{"compound": "pyrite-type PdSe2", "method": "r2SCAN", "volume [Å³ per atom]": 20.2, "experimental value": "PdSe2 (Pbca): volume = 21.20 Å³/atom (diffraction)"}
{"compound": "Al2GaScN4", "space_group": "Pm", "system": "+1.6% biaxial strain parallel to (001), zero out-of-plane strain", "method": "LDA", "mean electron mass [electron masses]": 0.30}
{"compound": "Cu3Au-type Ni3Pt", "method": "PBEsol", "lattice constant a [Å]": 3.600, "density [g/cm³]": 13.21, "mean distance to the nearest neighbour [Å]": 2.546, "experimental value": "a = 3.65 Å (L1_2)"}
{"compound": "NbTaSb2", "space_group": "Cm", "method": "PBEsol", "bulk modulus [GPa]": 144}
{"compound": "spinel GeFe2O4", "system": "biaxially strained by -1.2% in the (110) plane", "method": "r2SCAN", "calculated band gap [eV]": 0.00, "experimental value": "unstrained GeFe2O4 (spinel, Fd-3m): optical gap = 2.3 eV (single crystal, approximate, optical absorption edge)"}
{"compound": "K2NiO2", "space_group": "I4/mmm", "method": "TASK", "net moment [μB per atom]": 0.40}
{"compound": "BiSbS3", "space_group": "R3m", "method": "r2SCAN+D4", "calculated smallest direct gap [eV]": 0.817}
{"compound": "PtSTe", "space_group": "P-6m2", "method": "LDA", "density of states within about 0.2 eV of the Fermi level [states/eV per atom]": 0.537}
{"compound": "Sn2S2SeTe", "space_group": "P3m1", "method": "PBE+D3(BJ)", "volume [Å³ per atom]": 25.0}
{"compound": "ZrSn4Ge5", "space_group": "R3m", "method": "PBEsol", "density of states within about 0.2 eV of the Fermi level [states/eV per atom]": 0.223}
{"compound": "C15 Al2Y", "method": "PBE", "shear modulus (Hill average) [GPa]": 59.69, "Young's modulus (Hill average) [GPa]": 143.4, "elastic constant C11 [GPa]": 172.4, "elastic constant C12 [GPa]": 33.63, "elastic constant C44 [GPa]": 53.97, "Poisson's ratio (Hill average)": 0.201, "experimental value": "C11 = 171 GPa"}
{"compound": "CsCl-type HgLa", "space_group": "Pm-3m", "method": "r2SCAN", "volume [Å³ per atom]": 29.6, "experimental value": "volume = 28.25 Å³/atom (diffraction)"}